Computed values

Cu<sub>2</sub>In<sub>2</sub>Te<sub>3</sub>S (#5) by HSE06 => theoretical electronic band gap 0.99 eV
ε-iron carbide, (0001) surface plane by r²SCAN => work function Φ 5.10 eV
AgIn5Se4S4 (P-42m) by DD-r²SCANH with spin-orbit coupling => theoretical electronic band gap 1.49 eV
ordered In<sub>0.75</sub>Ga<sub>0.25</sub>P (#215), gap: own, wavelength: 193, period: 100, width: 30, height: 150 by r²SCAN with the gap of VASP's r²SCAN+rVV10, with independent particles => 193 nm refractive index (RI) of the film 1.55, imaginary part of the film's refractive index at 193 nm 2.77
scandium germanide (Sc<sub>3</sub>Ge<sub>4</sub>) (#63) by r²SCAN => intermediate principal plasma energy normalized to the largest 0.93, integrated solar absorptance A<sub>sol</sub> of an optically flat surface 45 %, visible light transmittance of a film 10 nm thick 23 %, Q<sub>LSP</sub> (−ε′/ε″) at 633 nm 0.00, R(633 nm) 53 %, polarization contrast in reflectance at 633 nm 9 points
HfTaN (P4/nmm), wavelength: 555, thickness: 200 by PBEsol => smallest principal plasma frequency ħω_p 4.44 eV, intermediate principal plasma energy normalized to the largest 1, R(555 nm) 57 %, Q<sub>LSP</sub> (−ε′/ε″) at 555 nm 0.41, lightness L* 79.9, redness (a*) 0.00
Ni2Ru (Immm), (001) surface by r²SCAN => surface energy 2.33 J/m2
arsenic pentasulfide (#43) by r²SCAN+rVV10 => total magnetic moment per atom 0.00 μ_B/atom
molybdenum silicide (Mo<sub>2</sub>Si) (#140), (332) surface plane by r²SCAN => surface energy 2.55 J/m2
L11 silver antimony telluride by r²SCAN => theoretical density 7.09 g/cm3, energy above the convex hull of competing phases 22 meV per atom, cohesive energy E<sub>c</sub> 2.58 eV per atom, D(E<sub>F</sub>) 0.22 per eV per atom; vs expt.: AgSbTe2 (Fm-3m): density = 7.12 g/cm³ (composition may be Ag19Sb29Te52)
nickel oxide (Ni<sub>15</sub>O<sub>16</sub>) (#166) by r²SCAN => smallest principal plasma frequency ħω_p 0.67 eV, intermediate principal plasma energy normalized to the largest 1, integrated solar absorptance A<sub>sol</sub> of an optically flat surface 76 %, visible light transmittance of a film 10 nm thick 76 %, Q<sub>LSP</sub> (−ε′/ε″) at 633 nm 0.00, R(633 nm) 22 %
intermetallic ErCd<sub>4</sub> (#74), (105) surface plane by r²SCAN => surface energy 0.80 J/m2
bismuth indium sulfide (Bi<sub>3</sub>InS<sub>6</sub>) (#160) by r²SCAN+rVV10 => heat of formation -0.50 eV per atom
BiSbO4 (P-1) by r²SCAN => theoretical density 8.13 g/cm3, energy above the convex hull of competing phases 31 meV per atom, cohesive energy E<sub>c</sub> 4.15 eV per atom
lanthanum fluorosulfide (#129), temperature: 300, grain: 20, mass of: S, mass: 127.6 by Boltzmann equation in the hybrid HSE06, with S's mass set to 127.6 => ⟨κ<sub>l</sub>⟩ (300 K, BTE, HSE06, one element assigned a different mass) 4.25 W/m-K, κ<sub>L</sub> along the highest-κ<sub>L</sub> direction with one element's mass modified (BTE, HSE06, 300 K) 4.57 W/m-K, lattice thermal conductivity along the least conductive direction at 300 K (BTE, HSE06, atomic mass of one element changed) 3.62 W/m-K, lattice thermal conductivity anisotropy ratio κ<sub>max</sub>/κ<sub>min</sub> at 300 K (BTE, HSE06, one element's mass changed) 1.26, average isotopically pure lattice thermal conductivity at 300 K (BTE, HSE06, atomic mass of one element changed) 4.28 W/m-K, average fractional linewidth Γ/ω at T = 300 K from the HSE06 phonon BTE with a fictitious mass for one atomic species 2.38 %
ruthenium silicide (RuSi<sub>2</sub>) (#64) by r²SCAN => bulk modulus B<sub>0</sub> 201 GPa
BiInSe (Pnma) by r²SCAN+rVV10 => volume per atom 30.6 Å3/atom
intermetallic SrMgPd (#14) by r²SCAN => theoretical electronic band gap 0.00 eV
CdAlSbTe (#29) by r²SCAN => static dielectric constant ε<sub>0</sub> 11.2
L10 iron palladium, (110) surface plane by r²SCAN => surface energy 1.95 J/m2
chalcopyrite MgSnP<sub>2</sub>, temperature: 300 by HSE06 => κ<sub>L</sub> along the highest-κ<sub>L</sub> direction (BTE, HSE06, 300 K) 22.43 W/m-K, direction-averaged LTC in the isotopically pure limit at 300 K (phonon BTE at the HSE06 level) 21.48 W/m-K, four-phonon scattering fraction for heat-carrying phonons at 300 K (BTE, HSE06) 7.6 %, phonon mean-free-path at a normalised accumulated thermal conductivity of 0.5 at 300 K (Peierls–Boltzmann equation, HSE06) 263.2 nm, 300 K lattice thermal conductivity (LTC) along a from the Peierls–Boltzmann equation using HSE06 19.15 W/m-K, bb component of the lattice thermal conductivity tensor at 300 K (BTE with HSE06 force constants) 19.15 W/m-K
ZnInON (Pmc21) by r²SCAN => r2SCAN-BTE κ<sub>l</sub> ∥ a at 300 K 34.48 W/m-K, lattice thermal conductivity along the b axis at 300 K (BTE, r2SCAN) 23.37 W/m-K, κ<sub>ph</sub> ∥ c (300 K, BTE, r2SCAN) 25.02 W/m-K, mean free path above which phonons carry half of the heat at 300 K (Boltzmann transport, r²SCAN) 128.8 nm, r2SCAN-BTE orientationally averaged lattice thermal conductivity at 300 K in the isotopically pure limit 28.50 W/m-K, Γ<sub>4ph</sub>/Γ<sub>total</sub> of heat-carrying phonons at 300 K (r2SCAN, BTE) 7.6 %
LaScGe<sub>2</sub>O<sub>7</sub> (#14) by HSE06 => theoretical electronic band gap 5.47 eV
Cu<sub>2</sub>InBS<sub>4</sub> (#82) by strained cells' stresses (r²SCAN) => longitudinal modulus C<sub>L</sub> as entered in AMSET 144 GPa
hafnium titanium nitride (HfTi<sub>4</sub>N<sub>4</sub>) (#87) by r²SCAN => volume per atom 10.9 Å3/atom
magnesium beryllium telluride (MgBe<sub>2</sub>Te<sub>3</sub>) (#36), temperature: 300 by HSE06 => phonon thermal conductivity along c at 300 K from Boltzmann transport calculations with the HSE06 hybrid functional 19.01 W/m-K
Ga<sub>4</sub>SnSb<sub>2</sub>Se (#121) by r²SCAN => e-ph coupling parameter for 0.1 doped holes per atom using the r²SCAN functional 0.65, logarithmic average frequency of the Eliashberg function α²F(ω) from r2SCAN with 0.1 doped holes per atom 10.9 meV, anisotropic T<sub>c</sub> at a doping of 0.1 holes per atom (r2SCAN) 3.3 K, r2SCAN-calculated critical temperature for superconductivity at a hole doping level of 0.1 per atom 3.3 K
HgP2 (P-3m1) by QSGW with the vertex => bandgap E<sub>g</sub> (QSGW + vertex) 0.81 eV, minimum direct band gap from QSGW with vertex corrections 1.13 eV
sodium ozonide (#44) by r²SCAN+U => theoretical density 2.28 g/cm3, energy above the convex hull of competing phases -13 meV per atom
zirconium nickel antimonide (Zr<sub>3</sub>Ni<sub>3</sub>Sb<sub>4</sub>) (#220) by Boltzmann equation in r²SCAN => wave-like tunneling fraction of the lattice thermal conductivity at 300 K from the Boltzmann transport equation with r2SCAN 8.00 %, r2SCAN Boltzmann-transport lattice thermal conductivity anisotropy (highest/lowest direction) at 300 K 1.00, 300 K lattice thermal conductivity (LTC) in the lowest-κ direction from r2SCAN Boltzmann transport calculations 3.82 W/m-K, mean phonon Γ/ω (r2SCAN, 300 K) 0.8 %, average κ<sub>L</sub> at 300 K (BTE, r2SCAN) 3.82 W/m-K; vs expt.: thermal conductivity = 4.3 W/(m K) (polycrystal, 295 K, measured total thermal conductivity)
strontium azide (#70) by HSE06 => theoretical smallest direct band-gap energy E<sub>g</sub>,dir 5.00 eV, theoretical density 2.67 g/cm3, energy above the convex hull of competing phases 103 meV per atom; vs expt.: density = 2.73 g/cm³
tetragonal Fe2B (I4/mcm), (111) surface by r²SCAN => work function Φ 4.31 eV; vs expt.: Fe2B (I4/mcm): work function = 3.3 eV